Calculated properties

compound	symmetry	system	method	remark	result	lab value
SrInAl2Sb	P3m1	Sn substituting for In, 16.7% Sn	DFT-PBE	-	DOS near E_F (about ±0.4 eV) 0.310 states/eV per atom	-
Si2GeC	P1	neutral vacant C site (VC) (site 2 of 3), 36 atoms per supercell	PBE+D3(BJ)	-	DOS near E_F (about ±0.4 eV) 0.141 states/eV per atom	-
Li3Ag	P63/mmc	-	DFT (LDA)	-	DOS near E_F (about ±0.4 eV) 0.355 states/eV per atom	-
Ta4Co6RhCu	Cm	Fe dopant on a Co site (FeCo) (site 1 of 4), 16.7% Fe doping	DFT-PBEsol	-	DOS near E_F (about ±0.4 eV) 1.239 states/eV per atom; electron spin polarization in an energy window around E_F -8.34 %; net magnetic moment of the simulation cell (spin only) 3.597 μ_B; highest spin moment of any atom 1.499 μ_B	-
ZrMo3Te8	Pm	In dopant on a Mo site (InMo) (site 2 of 3), 1 of 6 replaced	rVV10	-	DOS near E_F (about ±0.4 eV) 0.624 states/eV per atom	-
Co3PdGeSi3	R3	Al substituting for Co, 16.7% Al	DFT-PBEsol	doubtful: the average over energy may be far from the value at the Fermi level itself, and can even change the other way	DOS near E_F (about ±0.4 eV) 0.429 states/eV per atom	-
Pt4S3Se5	P3m1	I dopant on a S site (IS) (site 1 of 3), 1 of 9 replaced	DFT-r2SCAN	-	DOS near E_F (about ±0.4 eV) 0.240 states/eV per atom	-
ZrSnSe4	P2/m	Bi dopant on a Sn site (BiSn), 1 of 4 replaced	vdW-DF-C09	doubtful	DOS near E_F (about ±0.4 eV) 0.265 states/eV per atom	-
Sn2Mo2S7Se	Pm	neutral vacant Sn site (VSn) (next to 6 S), 24 atoms per supercell	vdW-DF-cx	-	DOS near E_F (about ±0.4 eV) 0.469 states/eV per atom	-
HfTi2N3	I4/mmm	neutral Hf vacancy, 30-atom cell	DFT-PBE	-	DOS near E_F (about ±0.4 eV) 0.345 states/eV per atom	-
ZrTi2N3	P-3m1	-	DFT-PBEsol	-	DOS near E_F (about ±0.4 eV) 0.373 states/eV per atom	-
HfNbS4	P-3m1	neutral vacant S site (VS) (next to 3 Hf), 24 atoms per supercell	optB88-vdW	-	DOS near E_F (about ±0.4 eV) 0.506 states/eV per atom	-
TaMoS2Se2	P3m1	Te dopant on a Se site (TeSe) (next to 3 Mo), 1 of 8 replaced	DFT (LDA)	doubtful	DOS near E_F (about ±0.4 eV) 0.369 states/eV per atom	-
Pd5CdAs	P4/mmm	Pb substituting for As, 1 in 4	DFT (LDA)	doubtful	DOS near E_F (about ±0.4 eV) 0.408 states/eV per atom	-
Hf3C2N	I4/mmm	Zr dopant on a Hf site (ZrHf) (next to 2 C and 4 N), 1 of 15 replaced	DFT-PBE	-	DOS near E_F (about ±0.4 eV) 0.199 states/eV per atom	-
perovskite-type ScRh3B	-	C dopant on a B site (CB), 25% C doping	DFT (LDA)	-	DOS near E_F (about ±0.4 eV) 0.479 states/eV per atom	-
Mo4CoPtNi2	P4/mmm	-	DFT-r2SCAN	-	DOS near E_F (about ±0.4 eV) 0.731 states/eV per atom; electron spin polarization in an energy window around E_F 19.32 %; highest spin moment of any atom 1.430 μ_B	-
NbSiC2	R3m	neutral vacant Nb site (VNb), 28 atoms per supercell	DFT-PBEsol	doubtful	DOS near E_F (about ±0.4 eV) 0.271 states/eV per atom	-
CuAu-type NiPt	-	-	DFT-r2SCAN	-	DOS near E_F (about ±0.4 eV) 1.014 states/eV per atom; electron spin polarization in an energy window around E_F -58.86 %; highest spin moment of any atom 0.924 μ_B	Ni0.5Pt0.5 (alloy, Fm-3m): ordered moment 0.28 μB (for Ni, magnetic diffuse neutron scattering)
Ti2Mo2C3Si	P63/mmc	-	WC	-	DOS near E_F (about ±0.4 eV) 0.455 states/eV per atom	-
TaWS3Se	P3m1	-	DFT (LDA)	doubtful	DOS near E_F (about ±0.4 eV) 0.346 states/eV per atom	-
Zr2S3Se	P3m1	neutral native Zr interstitial (Zr_i), 24 atoms per supercell	DFT (LDA)	-	DOS near E_F (about ±0.4 eV) 0.467 states/eV per atom	-
CsCl-type CoSi	Pm-3m	-	rSCAN	-	DOS near E_F (about ±0.4 eV) 0.317 states/eV per atom; electron spin polarization in an energy window around E_F -35.25 %; highest spin moment of any atom 0.969 μ_B	-
MgZnSe2	P4/mmm	Te substituting for Se (next to 4 Mg and 2 Zn), 1 in 16	DFT-PBE	-	DOS near E_F (about ±0.4 eV) 0.119 states/eV per atom	-
Sc6MgCdC2	Fm-3m	-	vdW-DF-cx	doubtful	DOS near E_F (about ±0.4 eV) 0.952 states/eV per atom	-
Hf2CN	P4/mmm	neutral vacant Hf site (VHf) (next to 4 C and 2 N), 32 atoms per supercell	DFT-PBE	-	DOS near E_F (about ±0.4 eV) 0.209 states/eV per atom	-
Pd4GeSi	P-6	Zn dopant on a Ge site (ZnGe) (site 3 of 3), 1 of 6 replaced	DFT-r2SCAN	-	DOS near E_F (about ±0.4 eV) 0.274 states/eV per atom	-
Ti8C5	R-3m	neutral vacant Ti site (VTi) (3-fold site), 26 atoms per supercell	DFT-r2SCAN	-	DOS near E_F (about ±0.4 eV) 0.567 states/eV per atom	-
CoNiGe2	Pmn21	neutral Ni-on-Co antisite, 32-atom cell	DFT-r2SCAN	-	DOS near E_F (about ±0.4 eV) 0.363 states/eV per atom	-
Si4Ge3C	P-43m	-	RPBE	-	DOS near E_F (about ±0.4 eV) 0.091 states/eV per atom	-
Hf2Mo2CN	Cmmm	S dopant on a N site (SN), 1 of 4 replaced	DFT-PBE	-	DOS near E_F (about ±0.4 eV) 0.623 states/eV per atom	-
Hf2ZrCN2	I4/mmm	Mo substituting for Zr, 1 in 5	r2SCAN+SOC	-	DOS near E_F (about ±0.4 eV) 0.241 states/eV per atom	-